Computed values

At the SevenNet-0 (machine-learned potential) level, tetragonal Zr₂TiCu (#123) (remark: doubtful: it relaxed to a cell whose proportions differ from the given one's by over 8%) shows a volume per atom of 19 A^3/atom.
According to GGA-PBEsol, rhombohedral VRuCoSi₃ (#160) has a bulk modulus B of 190 GPa.
At the SG4 level, tetragonal Ca₄CuZn (#123) (at the lattice parameters of Ca₄AuZn) shows a calculated band gap of 0.0 eV.
According to SG4, Pt2Si (P-62m) has a ΔE_f of -0.7 eV per atom. In experiments on Pt2Si (I4/mmm), the formation enthalpy is -213 kJ/mol (298 K).
According to rev-vdW-DF2, rhombohedral magnesium germanium nitride (#160) (-0.5% [0001] uniaxial strain) has a volume per atom of 12 A^3/atom.
According to GGA-PBEsol, monoclinic MnNiP₄ (#10) has a volume per atom of 13 A^3/atom.
According to HSE, tetragonal RuCu₈ (#139) (pressure: 6 GPa) has a volume per atom of 12 A^3/atom.
According to SG4, zinc-blende gallium monoarsenide (+1.2% [111] uniaxial strain) (remark: without LO-TO splitting) has a highest Γ-point phonon frequency of 263 cm^-1. When unstrained GaAs (F-43m) is measured, the highest zone-centre phonon is 269 cm⁻¹ (far-infrared ellipsometry).
According to r²SCAN0, orthorhombic B₂NP (#26) (+3.6% biaxial strain parallel to (001)) has a calculated direct band gap of 2.611 eV.
According to HISS, orthorhombic Ta₃OsRu₂Fe₃Zn₃ (#44) (remark: doubtful) has a mixing energy relative to TaRuFeZn and TaOsFeZn in the F4̄3m structure of 8.726 meV per atom.
At the GGA-PBEsol level, orthorhombic LuRhPt (#74) (remark: without LO-TO splitting) shows a highest Γ-point phonon frequency of 281 cm^-1.
At the HSE level, rhombohedral Ge₃Si₂ (#166) (+4.5% equibiaxial strain in (0001), other strain components zero) shows a calculated band gap of 0.4 eV. As measured, Si0.4Ge0.6 (alloy, amorphous) has an optical gap of 1.41 eV (film, hydrogenated alloy).
According to r²SCAN, monoclinic BaSrAu₂Sn (#5) has a density of states within about 0.4 eV of the Fermi energy of 0.328 states/eV per atom, a highest zone-center phonon frequency of the computed cell of 121.5 cm^-1 and a mixing energy relative to Ba₂Au₂Sn and Sr₂Au₂Sn in the Immm structure of 10.96 meV per atom.
According to rVV10, trigonal InSiS₃ (#162) (-0.5% biaxial strain parallel to (0001)) has a wavenumber of the lowest-lying optical phonon at the Brillouin zone centre (negative if imaginary) of 44.52 cm^-1.
According to r²SCAN, triclinic CaAlGa₃O₇ (#1) (+2% [010] uniaxial strain) has a volume per atom of 13 A^3/atom.
At the HSE level, β-cristobalite SiO2 (I-42d) shows a volume per atom of 15 A^3/atom. Measurements on SiO2 (P3221) find a volume of 12.57 Å³/atom (diffraction).
At the GGA-PBEsol level, MgCd2S3 (P3m1) (-3% biaxial strain in the (0001) plane, other dimensions held) shows an E(ε) − E(0) of 19.38 meV per atom and a mean in-plane stress (negative in compression) of -4.566 GPa.
At the GGA-PBEsol level, tetragonal HgZn₄S₅ (#82) (+0.8% biaxial strain parallel to (001)) shows a calculated direct band gap of 1.344 eV.
At the SevenNet-l3i5+D3(BJ) (machine-learned potential) level, triclinic Ba₂CaB₂Se₅S (#1) shows a G_H of 12.93 GPa, a VRH Young's modulus of 34.37 GPa, a highest zone-center phonon frequency of the computed cell of 843.6 cm^-1, a mixing energy relative to Ba₂CaB₂S₆ and Ba₂CaB₂Se₆ in the C2/m structure of -0.159 meV per atom, a Hill-averaged Poisson ratio of 0.329 and a longitudinal sound speed in the polycrystalline material of 3.413 km s⁻¹.
At the optPBE-vdW level, orthorhombic CsMgAgSe₂ (#67) shows a calculated band gap of 2.1 eV.
At the PBEsol+DMFT level, LaSc2RhZn2 (I4mm) shows a largest persistent d-electron local moment in the paramagnet of 0.051 μB, a largest instantaneous d-shell moment m_inst of 1.185 μB and a quasiparticle mass enhancement factor m*/m_b of 1.015.
According to rigid-ion Morse (force field), tetragonal Mg₅ZnO₆ (#115) (pressure: 3 GPa) has a volume per atom of 14 A^3/atom.
At the LDA level, Sr6Al4As5P3 (P1) shows a CBM effective mass of 0.59 m₀.
At the LDA level, tetragonal CaHfN₂ (#129) shows a direction-averaged optical dielectric constant of 6.805, a long-wavelength refractive index n_∞ averaged over polarisation directions of 2.609 and an optical birefringence (extraordinary minus ordinary) of -0.019.
According to LAK, trigonal MgAl₂Si₂ (#164) has a calculated band gap of 0.0 eV.
According to mBEEF, trigonal Lu₃As₂S (#164) (at the lattice parameters of Sc₃As₂S) has a density of states within about 0.2 eV of the Fermi energy of 0.213 states/eV per atom.
According to GGA-PBEsol, rhombohedral HgZn₄S₃Se₂ (#160) (remark: doubtful: the gap is so narrow that the bands may be inverted) has a CBM effective mass of 0.07 m₀.
At the MACE-MPA-0 (machine-learned potential) level, monoclinic Sr₃CaPt₄Ga₂ (#5) shows an aggregate shear-wave velocity V_S of 1.904 km s⁻¹ and a Debye temperature (elastic) of 220.8 K.
At the MACE-MPA-0+D3(BJ) (machine-learned potential) level, AuNCO (Cmcm) (remark: without LO-TO splitting) shows a highest Γ-point phonon frequency of 2089 cm^-1.
According to LDA, tetragonal HfAsP (#129) has a density of states within about 0.2 eV of the Fermi energy of 0.345 states/eV per atom.
According to r²SCAN, tetragonal AgAl₃As₂Se₂ (#115) has a volume per atom of 24 A^3/atom.
According to r²SCAN, orthorhombic Ba₂TiOS₃ (#71) (at the lattice parameters of Ba₂HfOS₃) (remark: doubtful) has a direction-averaged optical dielectric constant of 6.953 and a long-wavelength refractive index n_∞ averaged over polarisation directions of 2.637.